Simulation summary

* W (space group Im-3m), (111) surface, 4.6 Å film: DFT-LDA computed band-gap energy 0.0 eV [experiment: bulk W (Im-3m): band gap 0 eV (a metal, no gap)]
* RuFeCl6 (space group R3), sheet, 2 layers: DFT-LDA computed band-gap energy 0.0 eV
* (100) ZrHf3O8 surface (space group Cmmm), 10.3 Å thin film: HSE06@PBE computed band-gap energy 4.6 eV
* (010) monoclinic zirconium oxide surface, 10.5 Å thin film: HSE06@PBE computed band-gap energy 3.5 eV [experiment: bulk ZrO2 (monoclinic, P21/c): band gap 5.83 eV (direct)]
* GaAlO3 (space group R32): HSE06 hybrid DFT computed band-gap energy 5.9 eV [experiment: GaAlO3 (alloy, R-3c): band gap 6.45 eV (film, XPS energy-loss onset)]
* Y4P2S3 (space group P-43m): HSE06 hybrid DFT computed band-gap energy 0.9 eV
* (010) sodium metaaluminate surface (space group Pna21), 3.5 Å thin film: AM05 computed band-gap energy 2.7 eV
* BST 50/50 (space group Fm-3m): GW (G0W0@PBE) computed band-gap energy 3.2 eV [experiment: Ba0.5Sr0.5TiO3 (alloy, Pm-3m): optical gap 3.2 eV (film, spin-coated at 8000 rpm on Si(100), annealed 850 C, reflectance Tauc plot)]
* ferrous sulfide (space group P4/nmm), two-dimensional (2D) nanosheet, 3L: PBE+D3(BJ) (remark: doubtful) computed band-gap energy 0.0 eV [experiment: bulk FeS (hexagonal troilite, P-62c): band gap 0.04 eV]
* Ga2AlP3 (space group I-4m2), (100) surface, 3.9 Å film: PBE+D3 computed band-gap energy 2.0 eV
* delafossite copper indium oxide (space group R-3m): HSEsol computed band-gap energy 1.5 eV
* (100) theta-aluminium oxide surface, 11.5 Å thin film: DFT (PBEsol) computed band-gap energy 4.4 eV [experiment: bulk Al2O3 (θ, C2/m): band gap 7.4 eV]
* Al4Te2SeS (space group P3m1): vdW-DF-cx computed band-gap energy 0.9 eV
* Ni3Cu2Al5 (space group P4/mmm), (110) surface, 8.3 Å film: WC computed band-gap energy 0.0 eV
* Hf2Pd, (100) film, about 8 Å thick, with Ag for the outermost Pd: DFT (PBE) computed band-gap energy 0.0 eV
* (11-20) Sn4C3Ge surface (space group R3m), 7.5 Å thin film: r2SCAN meta-GGA computed band-gap energy 0.6 eV